DFT results

When Li2Fe2CS in P4mm is calculated with MACE-MPA-0 (machine-learned potential) (remark: without LO-TO splitting), the highest zone-center phonon is 556 cm⁻¹.
We ran MACE-MPA-0 (machine-learned potential) on VMn2Hf in Fm-3m (remark: without LO-TO splitting) and found that its highest zone-center phonon is 241 cm⁻¹.
We ran PBE on wurtzite magnesium telluride (initial space group Cmc21) (remark: without LO-TO splitting) and found that its highest zone-center phonon is 255 cm⁻¹.
When In6PAs5 in P3m1 is calculated with GFN1-xTB (tight binding) (remark: without LO-TO splitting), the highest zone-center phonon is 335 cm⁻¹.
When MgZn2S2Te in Imm2 is calculated with PBE (remark: without LO-TO splitting), the highest zone-center phonon is 332 cm⁻¹.
When hexagonal tungsten silicide in P6222 (+1.6% (0001) biaxial strain) is calculated with PBE (remark: without LO-TO splitting), the highest zone-center phonon is 410 cm⁻¹. In experiments on WSi2 (I4/mmm), the highest zone-centre phonon is 450 cm⁻¹ (film, Raman scattering).
When LiZrNbAg in Pmm2 is calculated with SevenNet-l3i5 (machine-learned potential) (remark: without LO-TO splitting), the highest zone-center phonon is 390 cm⁻¹.
When a sheet of GeP (+1.5% biaxial strain in its plane) is calculated with PET-OMAD-S (machine-learned potential) (remark: without LO-TO splitting), the highest zone-center phonon is 366 cm⁻¹.
We ran PBE on Sc2GeSiO7 in Cm (at 8 GPa) (remark: without LO-TO splitting) and found that its highest zone-center phonon is 1084 cm⁻¹.
When Sr2RuNbO6 in I4/m is calculated with MACE-MPA-0 (machine-learned potential) (remark: without LO-TO splitting), the highest zone-center phonon is 683 cm⁻¹.
We ran PET-OMat-S (machine-learned potential) on HfWO5 in Pm (remark: without LO-TO splitting) and found that its highest zone-center phonon is 858 cm⁻¹.
We ran PET-OMat-S (machine-learned potential) on Na3In in Fm-3m (fixed Na3Hg cell) (remark: without LO-TO splitting) and found that its highest zone-center phonon is 145 cm⁻¹.
When anatase (titania) (uniaxial strain ∥ [001]: -1.2%) is calculated with Buckingham (force field) (remark: without LO-TO splitting), the highest zone-center phonon is 822 cm⁻¹. When unstrained TiO2 (anatase, I41/amd) is measured, the highest zone-centre phonon is 639 cm⁻¹ (powder, Raman).
We ran PET-OMat-S (machine-learned potential) on zirconium oxide in P42/nmc (remark: without LO-TO splitting) and found that its highest zone-center phonon is 621 cm⁻¹. When it is measured, the highest zone-centre phonon is 648 cm⁻¹ (tetragonal, powder, Raman spectroscopy).
When Pb3Sn2Se2Te3 in I4mm is calculated with PET-MAD-S 1.6 (machine-learned potential) (remark: without LO-TO splitting), the highest zone-center phonon is 138 cm⁻¹.
When HfGeO4 in Pmmm is calculated with PBE (remark: without LO-TO splitting), the highest zone-center phonon is 856 cm⁻¹.
When Ir3Al in Pm-3m is calculated with rev-vdW-DF2 (remark: without LO-TO splitting), the highest zone-center phonon is 256 cm⁻¹.
We ran LDA on half-Heusler zirconium nickel stannide in F-43m (+2% (001) biaxial strain, out-of-plane dimension fixed) (remark: without LO-TO splitting) and found that its highest zone-center phonon is 217 cm⁻¹.
We ran LDA on a nanosheet of lead(II) telluride (fixed SnTe cell) (remark: without LO-TO splitting) and found that its highest zone-center phonon is 127 cm⁻¹.
We ran PET-MAD-S 1.6 (machine-learned potential) on Ta2Nb2AsP3 in Cm (remark: without LO-TO splitting) and found that its highest zone-center phonon is 389 cm⁻¹.
When KF in Fm-3m is calculated with PBE (remark: without LO-TO splitting), the highest zone-center phonon is 166 cm⁻¹. Experimentally, KF (Fm-3m) has a highest zone-centre phonon of 185.8 cm⁻¹.
When CSiO4 in F-43m is calculated with PBEsol (remark: without LO-TO splitting), the highest zone-center phonon is 1304 cm⁻¹.
When GaBP2 in P3m1 (+0.8% biaxial strain in the (0001) plane) is calculated with PBEsol (remark: without LO-TO splitting), the highest zone-center phonon is 704 cm⁻¹.
When Sc2Ag2Sn in P4/mbm is calculated with PET-OMat-S (machine-learned potential) (remark: without LO-TO splitting), the highest zone-center phonon is 228 cm⁻¹.
When K2Sb2Al2O7 in P-3m1 is calculated with PBEsol (remark: without LO-TO splitting), the highest zone-center phonon is 987 cm⁻¹.
When Zr5Bi3Sb in P63/mcm is calculated with MACE-MPA-0 (machine-learned potential) (remark: without LO-TO splitting), the highest zone-center phonon is 224 cm⁻¹.
When potassium metaplumbate in Cmcm is calculated with PBE (remark: without LO-TO splitting), the highest zone-center phonon is 589 cm⁻¹.
We ran PBEsol on wurtzite cadmium(II) oxide in P63mc (remark: without LO-TO splitting) and found that its highest zone-center phonon is 436 cm⁻¹. Experiment gives CdO (rocksalt, Fm-3m) a highest zone-centre phonon of 262 cm⁻¹ (infrared measurements).
When B2 NiAl in Pm-3m (+1.5% biaxial strain in the (001) plane) is calculated with EAM (force field) (remark: without LO-TO splitting), the highest zone-center phonon is 320 cm⁻¹.
When LuAl3O6 in R3 is calculated with MACE-MPA-0 (machine-learned potential) (remark: without LO-TO splitting), the highest zone-center phonon is 713 cm⁻¹.
We ran PET-OMAD-S (machine-learned potential) on tantalum(V) oxide in Cmmm (uniaxial strain ∥ [010]: +1%) (remark: without LO-TO splitting) and found that its highest zone-center phonon is 816 cm⁻¹.
When SnSi5 in P3m1 (+1.2% (0001) biaxial strain) is calculated with PET-OMAD-S (machine-learned potential) (remark: without LO-TO splitting), the highest zone-center phonon is 470 cm⁻¹.